First-principles data

r²SCAN run on Nb3Fe3C [Fd-3m], temperature: 300 (remark: without scattering by electrons or spins; metallic, and in good metals electrons carry most of the heat; the lattice part leaves out scattering by electrons, so may be too high) finished: κ_L along the highest-κ direction at 300 K (r2SCAN, BTE) = 16.70 W/mK, isotropic average of the lattice thermal conductivity tensor at 300 K without isotopic disorder (phonon Boltzmann equation, r2SCAN meta-GGA) = 17.17 W/mK, BTE-calculated LTC along the a axis at 300 K using r2SCAN = 16.70 W/mK, r2SCAN lattice thermal conductivity κ_L in the b direction at 300 K from the phonon Boltzmann equation = 16.70 W/mK, r2SCAN BTE lattice thermal conductivity along c at 300 K = 16.70 W/mK
r2SCAN+rVV10 run on cubic ordered Hg0.25Cd0.75Te [P-43m, no. 215], temperature: 300 finished: κ_L along the highest-κ direction at 300 K (r2SCAN, BTE) = 1.24 W/mK, isotropic average of the lattice thermal conductivity tensor at 300 K without isotopic disorder (phonon Boltzmann equation, r2SCAN meta-GGA) = 1.25 W/mK, four-phonon (4ph) share of scattering among the phonons responsible for heat transport at 300 K from the Peierls–Boltzmann equation in r2SCAN = 37.9 %, phonon mean free path at 50% cumulative lattice thermal conductivity at 300 K (BTE, r2SCAN) = 13.9 nm, BTE-calculated LTC along the a axis at 300 K using r2SCAN = 1.24 W/mK, r2SCAN lattice thermal conductivity κ_L in the b direction at 300 K from the phonon Boltzmann equation = 1.24 W/mK
r²SCAN run on orthorhombic BeCN2 [Cmc21, no. 36], temperature: 300 finished: κ_L along the highest-κ direction at 300 K (r2SCAN, BTE) = 140.14 W/mK, isotropic average of the lattice thermal conductivity tensor at 300 K without isotopic disorder (phonon Boltzmann equation, r2SCAN meta-GGA) = 89.49 W/mK, four-phonon (4ph) share of scattering among the phonons responsible for heat transport at 300 K from the Peierls–Boltzmann equation in r2SCAN = 5.1 %, phonon mean free path at 50% cumulative lattice thermal conductivity at 300 K (BTE, r2SCAN) = 80.3 nm, BTE-calculated LTC along the a axis at 300 K using r2SCAN = 54.97 W/mK, r2SCAN lattice thermal conductivity κ_L in the b direction at 300 K from the phonon Boltzmann equation = 72.67 W/mK
r2SCAN+rVV10 run on cubic CdTe, temperature: 300 finished: κ_L along the highest-κ direction at 300 K (r2SCAN, BTE) = 5.60 W/mK, isotropic average of the lattice thermal conductivity tensor at 300 K without isotopic disorder (phonon Boltzmann equation, r2SCAN meta-GGA) = 5.74 W/mK, four-phonon (4ph) share of scattering among the phonons responsible for heat transport at 300 K from the Peierls–Boltzmann equation in r2SCAN = 35.0 %, phonon mean free path at 50% cumulative lattice thermal conductivity at 300 K (BTE, r2SCAN) = 165.0 nm, BTE-calculated LTC along the a axis at 300 K using r2SCAN = 5.60 W/mK, r2SCAN lattice thermal conductivity κ_L in the b direction at 300 K from the phonon Boltzmann equation = 5.60 W/mK [lab value: thermal conductivity = 7.5 W/(m K) (300 K)]